According to DFT (r2SCAN), double perovskite Ba2YSbO6 [Fm-3m] has a high-frequency dielectric constant ε∞ (r2SCAN) of 3.95.

According to DFT (r2SCAN), HgCd2S3 [Cc] has a high-frequency dielectric constant ε∞ (r2SCAN) of 6.55.

At the DFT (r2SCAN) level, Bi4MgO8 [P-1] shows a high-frequency dielectric constant ε∞ (r2SCAN) of 6.47.

According to DFT (r2SCAN), Ca2BiO2(AsO4) [Cmc21] has a high-frequency dielectric constant ε∞ (r2SCAN) of 3.55.

According to DFT (r2SCAN), ordered BeGeAs1.5P0.5 [C2] has a high-frequency dielectric constant ε∞ (r2SCAN) of 10.72.

According to DFT (r2SCAN), ordered In1.5Ga0.5O3 [Ia-3] has a high-frequency dielectric constant ε∞ (r2SCAN) of 4.29.

According to DFT (r2SCAN), Cs2PtC2 [P-3m1] has a high-frequency dielectric constant ε∞ (r2SCAN) of 6.25.

According to DFT (r2SCAN), Cd3BeTe4 [P-43m] has a high-frequency dielectric constant ε∞ (r2SCAN) of 7.42.

At the DFT (r2SCAN) level, KZn4P3 [R-3m] shows a high-frequency dielectric constant ε∞ (r2SCAN) of 9.11.

According to DFT (r2SCAN), ordered AgTe0.5S1.5 [Cc] has a high-frequency dielectric constant ε∞ (r2SCAN) of 7.88.

According to DFT (r2SCAN), HfZr2N4 [Cmc21] has a high-frequency dielectric constant ε∞ (r2SCAN) of 11.10.

According to DFT (r2SCAN), Ag2ZnSiTeS3 [Cm] has a high-frequency dielectric constant ε∞ (r2SCAN) of 6.80.

According to DFT (r2SCAN), BeSiP2 [I-42d] has a high-frequency dielectric constant ε∞ (r2SCAN) of 8.67.

At the DFT (r2SCAN) level, BaP8 [P-1] shows a high-frequency dielectric constant ε∞ (r2SCAN) of 10.23.

According to DFT (r2SCAN), MgSnAsP [I212121] has a high-frequency dielectric constant ε∞ (r2SCAN) of 8.70.

According to DFT (r2SCAN), CdAlSbSe [Pca21] has a high-frequency dielectric constant ε∞ (r2SCAN) of 8.10.

According to DFT (r2SCAN), CdZnSe2 [P-4m2] has a high-frequency dielectric constant ε∞ (r2SCAN) of 6.50.

At the DFT (r2SCAN) level, Bi4Ge3O12 [I-43d] shows a high-frequency dielectric constant ε∞ (r2SCAN) of 4.20. Experimentally, it has an electronic permittivity of 4.335 (cubic eulytite, single crystal, 300 K, IR reflectivity).

According to DFT (r2SCAN), Ag2HgSiSe4 [Pmn21] has a high-frequency dielectric constant ε∞ (r2SCAN) of 8.34.

At the DFT (r2SCAN) level, ordered PbZr0.75Ti0.25O3 [Pm] shows a high-frequency dielectric constant ε∞ (r2SCAN) of 5.64.

According to DFT (r2SCAN), BiTaO4 [Pbcn] has a high-frequency dielectric constant ε∞ (r2SCAN) of 5.37.

According to DFT (r2SCAN), CdAsO2Cl [P21/m] has a high-frequency dielectric constant ε∞ (r2SCAN) of 4.14.

At the DFT (r2SCAN) level, SrNdCuS3 [Pnma] shows a high-frequency dielectric constant ε∞ (r2SCAN) of 6.79.

According to DFT (r2SCAN), weberite-type Sm3TaO7 [C2221] has a high-frequency dielectric constant ε∞ (r2SCAN) of 4.31.

At the DFT (r2SCAN) level, BaPdTeO6 [P312] shows a high-frequency dielectric constant ε∞ (r2SCAN) of 4.42.

At the DFT (r2SCAN) level, Zn(IO3)2·2H2O [P-1] shows a high-frequency dielectric constant ε∞ (r2SCAN) of 3.52.

At the DFT (r2SCAN) level, Zr6O11 [Pmm2] shows a high-frequency dielectric constant ε∞ (r2SCAN) of 6.63.

According to DFT (r2SCAN), monoclinic double perovskite Sr2CaMoO6 has a high-frequency dielectric constant ε∞ (r2SCAN) of 4.29.

At the DFT (r2SCAN) level, CdAlAsSe [R3m] shows a high-frequency dielectric constant ε∞ (r2SCAN) of 7.46.

At the DFT (r2SCAN) level, zinc gallate spinel shows a high-frequency dielectric constant ε∞ (r2SCAN) of 3.83. As measured, it has an electronic permittivity of 3.78 (single crystal, infrared ellipsometry).

At the DFT (r2SCAN) level, CdBeSe2 [Pna21] shows a high-frequency dielectric constant ε∞ (r2SCAN) of 6.08.

At the DFT (r2SCAN) level, Zr3GeO8 [I-42m] shows a high-frequency dielectric constant ε∞ (r2SCAN) of 4.78.